Simulation summary

- tetragonal ordered HgS0.8Te0.2 (I-4m2): Stillinger-Weber (force field) Voigt–Reuss–Hill shear modulus 20.14 GPa, Hill-averaged Young's modulus 54.46 GPa, C11 86.66 GPa, C12 43.27 GPa, C13 52.47 GPa, C33 83.02 GPa
- cubic AlAs (aluminium arsenide) (Pa-3): GFN1-xTB (tight binding) Voigt–Reuss–Hill shear modulus 35.53 GPa, Hill-averaged Young's modulus 90.60 GPa, C11 115.5 GPa, C12 42.84 GPa, C44 35.01 GPa, ν_H 0.275 [observed: AlAs (F-43m): shear modulus 42.4 GPa, Young's modulus 116 GPa, Poisson's ratio 0.27]
- orthorhombic Cs1 I5 Pb1 Sn1 (Fmmm): LDA Voigt–Reuss–Hill shear modulus 11.80 GPa, Hill-averaged Young's modulus 29.62 GPa, ν_H 0.256, longitudinal acoustic velocity (polycrystalline average) 2.420 km/s, speed of sound (shear waves, polycrystal) 1.387 km/s
- Ti6ZnAlC2 (P4/mmm): MACE-MPA-0 (machine-learned potential) Voigt–Reuss–Hill shear modulus 79.91 GPa, Hill-averaged Young's modulus 201.4 GPa, C11 261.1 GPa, C12 80.23 GPa, C13 79.31 GPa, C33 258.7 GPa
- tetragonal ordered Ba0.5Sr0.5TaO3 (P4/mmm): MACE-MPA-0 (machine-learned potential) Voigt–Reuss–Hill shear modulus 71.32 GPa, Hill-averaged Young's modulus 187.9 GPa, C11 321.2 GPa, C12 97.06 GPa, C13 95.61 GPa, C33 320.3 GPa
- B20 cobalt monosilicide (P213): r²SCAN Voigt–Reuss–Hill shear modulus 132.4 GPa, Hill-averaged Young's modulus 336.8 GPa, C11 416.9 GPa, C12 159.9 GPa, C44 135.1 GPa, ν_H 0.271 [observed: C11 345.3 GPa (single crystal, 300 K), C12 133.2 GPa (single crystal, 6.5 K, sound velocities), C44 118.5 GPa (single crystal, 6.5 K, sound velocities)]
- Pd3Pt (Pm-3m), on the lattice of Fe3Pt: SevenNet-l3i5 (machine-learned potential) Voigt–Reuss–Hill shear modulus 110.3 GPa, Hill-averaged Young's modulus 304.7 GPa, C11 493.2 GPa, C12 396.3 GPa, C44 189.3 GPa, ν_H 0.382
- cubic Ge1 Ni2 Zn1 (Fm-3m): PET-OMat-S (machine-learned potential) Voigt–Reuss–Hill shear modulus 33.55 GPa, Hill-averaged Young's modulus 93.48 GPa, C11 161.8 GPa, C12 138.3 GPa, C44 65.32 GPa, ν_H 0.393
- orthorhombic ordered In0.5Al0.5P0.25As0.75 (Pmm2): MACE-MPA-0+D3(BJ) (machine-learned potential) Voigt–Reuss–Hill shear modulus 27.85 GPa, Hill-averaged Young's modulus 74.21 GPa, ν_H 0.332, Vickers hardness (empirical model) 4.206 GPa, longitudinal acoustic velocity (polycrystalline average) 4.950 km/s, speed of sound (shear waves, polycrystal) 2.482 km/s
- cubic Mn (elemental manganese) (Im-3m): PBE (remark: not the ground state; doubtful) Voigt–Reuss–Hill shear modulus 57.60 GPa, Hill-averaged Young's modulus 160.5 GPa, ν_H 0.393 [observed: Mn (I-43m): shear modulus 79.43 GPa; Mn (complex cubic, I-43m): Young's modulus 191 GPa (polycrystal); Mn (α, complex cubic, I-43m): Poisson's ratio 0.24]
- monoclinic N2 O1 Si1 Ti1 (Cc): PBEsol Voigt–Reuss–Hill shear modulus 44.35 GPa, Hill-averaged Young's modulus 117.1 GPa, ν_H 0.320, longitudinal acoustic velocity (polycrystalline average) 7.692 km/s, speed of sound (shear waves, polycrystal) 3.960 km/s
- wurtzite aluminum monophosphide (P63mc): PET-OMAD-S+D3(BJ) (machine-learned potential) Voigt–Reuss–Hill shear modulus 40.37 GPa, Hill-averaged Young's modulus 104.8 GPa, C11 145.9 GPa, C12 64.81 GPa, C13 47.03 GPa, C33 165.6 GPa
- RbKRhF6 (F-43m): SevenNet-l3i5 (machine-learned potential) Voigt–Reuss–Hill shear modulus 6.81 GPa, Hill-averaged Young's modulus 17.52 GPa, C11 21.22 GPa, C12 9.77 GPa, C44 7.66 GPa
- cubic perovskite strontium titanium trioxide, on the lattice of BaTiO3: PET-OMAD-S (machine-learned potential) Voigt–Reuss–Hill shear modulus 94.40 GPa, Hill-averaged Young's modulus 229.6 GPa, C11 250.6 GPa, C12 76.83 GPa, C44 99.77 GPa [observed: unstrained SrTiO3 (Pm-3m): shear modulus 112.8 GPa (pulse-echo ultrasonics at ambient conditions), Young's modulus 285 GPa, C11 318.1 GPa (single crystal, 293 K, ultrasonic); unstrained SrTiO3 (cubic, Pm-3m): C12 102 GPa (single crystal, 298 K), C44 121.5 GPa (single crystal, 298 K, adiabatic)]
- L12 PdAu3 (Pm-3m): PET-OMat-S (machine-learned potential) Voigt–Reuss–Hill shear modulus 22.96 GPa, Hill-averaged Young's modulus 65.39 GPa, C11 159.9 GPa, C12 135.0 GPa, C44 34.53 GPa, ν_H 0.424
- hcp iridium: PET-OMat-S (machine-learned potential) Voigt–Reuss–Hill shear modulus 121.7 GPa, Hill-averaged Young's modulus 325.6 GPa, energy relative to the face-centred cubic (fcc) structure 80.99 meV per atom, ν_H 0.338, longitudinal acoustic velocity (polycrystalline average) 4.765 km/s, speed of sound (shear waves, polycrystal) 2.356 km/s [observed: Ir (Fm-3m): longitudinal speed of sound 5285 m/s, or 5.285 km/s (polycrystal, 293 K); Ir (fcc, Fm-3m): shear modulus 210 GPa (298 K, annealed), Young's modulus 517 GPa (293 K, static), Poisson's ratio 0.26 (293 K), transverse speed of sound 3050 m/s]
- orthorhombic ordered Zr0.25Hf0.75Si2 (C222): SevenNet-l3i5 (machine-learned potential) Voigt–Reuss–Hill shear modulus 64.72 GPa, Hill-averaged Young's modulus 163.5 GPa
- rhombohedral SnO2 (tin(IV) oxide) (R32): PBE Voigt–Reuss–Hill shear modulus 5.47 GPa, Hill-averaged Young's modulus 15.20 GPa, C11 24.45 GPa, C12 13.94 GPa, C13 23.86 GPa [observed: SnO2 (P42/mnm): shear modulus 98 GPa (polycrystal, ultrasonic), Young's modulus 262 GPa (single crystal, Voigt-Reuss-Hill average of ultrasonic elastic constants)]
- monoclinic ordered Sn0.5Si0.5O2 (P2): MACE-MPA-0 (machine-learned potential) Voigt–Reuss–Hill shear modulus 19.13 GPa, Hill-averaged Young's modulus 48.50 GPa
- MnZnTe2 (P-6m2): MACE-MPA-0 (machine-learned potential) Voigt–Reuss–Hill shear modulus 9.89 GPa, Hill-averaged Young's modulus 27.36 GPa, C11 60.10 GPa, C12 48.06 GPa, C13 25.25 GPa, C33 47.72 GPa
- CdZnS2 (P3m1), on the lattice of CdZnSe2: PET-OMAD-S (machine-learned potential) Voigt–Reuss–Hill shear modulus 23.08 GPa, Hill-averaged Young's modulus 56.60 GPa, C11 64.50 GPa, C12 20.73 GPa, C13 15.48 GPa, C33 78.03 GPa
- trigonal ordered TlGaS0.5Se1.5 (P3m1): PET-OMat-S+D3(BJ) (machine-learned potential) Voigt–Reuss–Hill shear modulus 15.01 GPa, Hill-averaged Young's modulus 38.21 GPa, C11 64.39 GPa, C12 24.55 GPa, C13 12.87 GPa, C33 36.79 GPa
- rhombohedral Cl1 Cs1 O3 (R3m), on the lattice of RbO3Cl: PBEsol Voigt–Reuss–Hill shear modulus 11.61 GPa, Hill-averaged Young's modulus 30.43 GPa, C11 60.83 GPa, C12 30.10 GPa, C13 19.74 GPa
- hexagonal cadmium(II) telluride: optB88-vdW Voigt–Reuss–Hill shear modulus 12.12 GPa, Hill-averaged Young's modulus 32.81 GPa, C11 54.09 GPa, C12 30.95 GPa, C13 25.21 GPa [observed: CdTe (F-43m): shear modulus 14.2 GPa, Young's modulus 36.5 GPa (polycrystal, 298 K, hot-pressed)]